Calculations on LaAsO₃ [P2₁/m] with r2SCAN+rVV10 yield an electron effective mass of 1.26 mₑ. Calculations on titanium germanide (Ti₂Ge) [P6̄2m] with r2SCAN+rVV10 yield a theoretical electronic band gap of 0.00 eV. With a search for surface states (r2SCAN), we obtain for ordered CdSiAs₀.₅P₁.₅ [C2] (remark: may differ on a face or cut of like energy) a theoretical in-gap extent of unoccupied surface states below the bulk CBM of 0.39 eV, a theoretical extension of filled surface states into the gap from the valence band edge of 0.00 eV and a theoretical total extent of surface states into the band gap of 0.39 eV. Calculations on praseodymium cobalt boride (PrCo₄B) [P6/mmm] with r2SCAN meta-GGA (remark: 4f levels left out) yield a theoretical electronic band gap of 0.00 eV. With DFT (PBEsol), we obtain for the (0001) surface of SrCu2Ga [R-3m] a work function Φ of 2.36 eV. Calculations on calcium magnesium tantalum nitride (CaMg₁₅Ta₈N₂₄) [P1] with r2SCANh yield a V/N of 13.3 A^3/atom. With vdW-DF3-opt2, we obtain for La2PI2 [P-3m1] an energy of exfoliation of 14.96 meV/Å^2. With r2SCAN meta-GGA, we obtain for the (105) surface plane of Gd₂O₂Te (gadolinium oxytelluride) [I4/mmm] a γ_surf of 0.84 J/m^2. Calculations on beryllium dissolved at low concentration in niobium aluminum carbide (Nb₃AlC) [Cmcm] with DFT (PBEsol) yield an Al-site substitutional solution enthalpy of Be of 0.02 eV, a solution energy of Be on the Al site at saturation of 0.29 eV and a ΔV per Be-for-Al substitution of -5.6 Å³. With learned potential, on a structure that it relaxed and DFT didn't, we obtain for the (100) surface plane of strontium nickel antimonide (SrNi₁₀Sb₆) [Pnma] (slab: large) a hydrogen adsorption energy predicted by a machine-learning interatomic potential on a structure optimised by the potential rather than by DFT of -0.362 eV. Calculations on the (201) surface of Nb4O5 [P42/nmc] with r2SCAN meta-GGA yield a γ_surf of 1.51 J/m^2. With r2SCAN meta-GGA, we obtain for ScZrSn [P63/mmc] a shear modulus G of 49 GPa and a modulus of elasticity of 124 GPa. Calculations on intermetallic Cu₅Au₄ [I4/mmm] with r2SCAN meta-GGA yield a shear modulus G of 38 GPa and a modulus of elasticity of 106 GPa. Calculations on intermetallic CaCu₅(101̄0) [P6/mmm] with r2SCAN meta-GGA yield a γ_surf of 1.27 J/m^2. Calculations on Zr5VSb2 [I4/mcm] with r2SCAN meta-GGA yield a shear modulus G of 52 GPa and a modulus of elasticity of 135 GPa. Calculations on TiTaAlC [P-3m1] with r2SCAN meta-GGA yield a theoretical density of 7.90 g/cm³, an energy above the convex hull of competing phases of 30 meV atom⁻¹, an E_coh of 6.66 eV per atom and an electronic density of states at the Fermi level N(E_F) of 0.24 per eV per atom. Calculations on intermetallic FeRh₅Al₆ [Immm] with r2SCAN meta-GGA yield a bulk modulus B_0 of 201 GPa. Calculations on the (111) surface plane of calcium dysprosium telluride (CaDy₂Te₄) [P2/m] with r2SCAN meta-GGA (remark: 4f levels left out) yield an electron affinity χ from a semilocal functional of 4.07 eV and an ionization energy (IE) calculated with a semilocal XC functional of 4.99 eV. With r2SCAN+rVV10, against HSE06's band edges, we obtain for Mn on Ta's site in Ta2W2O11 [R-3m] a defect donor level below the conduction band edge of 3.45 eV, an acceptor level above the VBM of 0.93 eV and an ionisation energy of the defect's deepest level with respect to the closer band edge of 1.09 eV. Calculations on lanthanum bismuth telluride (La₅BiTe₄) [I4/mmm] with r2SCAN+rVV10 yield a theoretical electronic band gap of 0.00 eV. Calculations on Li23CuNb8O32 [Cm] with HSE06 hybrid DFT yield a bandgap calculated with spin–orbit coupling (SOC) of 3.28 eV, a theoretical density of 4.13 g/cm³ and an energy above the convex hull of competing phases of 14 meV atom⁻¹. Calculations on intermetallic Rh₆Al₁₉ [C2/m] with r2SCAN meta-GGA yield a formation enthalpy of -0.66 eV per atom. Calculations on strontium beryllium sulfide (SrBeS₂) [I4̄2d] with HSE06 hybrid DFT yield a theoretical minimum direct band gap of 3.64 eV, a bandgap calculated with spin–orbit coupling (SOC) of 3.64 eV, a theoretical density of 3.31 g/cm³ and an energy above the convex hull of competing phases of 167 meV atom⁻¹. Calculations on Magnéli phase V₇O₁₃ with r2SCAN+U yield a V/N of 10.1 A^3/atom. As measured, V7O13 (P-1) has a volume of 9.93 Å³/atom (diffraction). Calculations on the (103) surface of DyCu2Ge2 [I4/mmm] with r2SCAN meta-GGA yield a r2SCAN energy change on adsorption of H₂ without dissociation of -0.19 eV. With r2SCAN meta-GGA, we obtain for lead titanium oxide (Pb₃TiO₅) [P2₁] a theoretical density of 7.66 g/cm³, an energy above the convex hull of competing phases of 32 meV atom⁻¹ and an E_coh of 4.97 eV per atom. Calculations on CaBe2Ge2-type SrPd₂Sb₂(112) with r2SCAN+rVV10 yield a work function Φ of 4.06 eV. With r2SCAN+rVV10, we obtain for gallium aluminum nitride (GaAl₂N₃) [Cmc2₁] a theoretical density of 4.29 g/cm³, an energy above the convex hull of competing phases of 2 meV atom⁻¹ and an E_coh of 5.51 eV per atom. With r2SCAN meta-GGA, we obtain for the (10-12) surface of Li4MgHg [P-3m1] a work function Φ of 2.86 eV. With r2SCAN meta-GGA, we obtain for intermetallic Ta₃Pd₇Au₂ [I4/mmm] a formation enthalpy of -0.39 eV per atom. With G₀W₀@r2SCAN, we obtain for Ho₄O₄S₃ [Amm2] (remark: 4f levels left out) a theoretical E_g^QP (G₀W₀) of 3.64 eV. Calculations on Sr₆YAl(BO₃)₆ [R3̄] with HSE06 hybrid DFT yield a theoretical minimum direct band gap of 6.85 eV and a bandgap calculated with spin–orbit coupling (SOC) of 6.82 eV.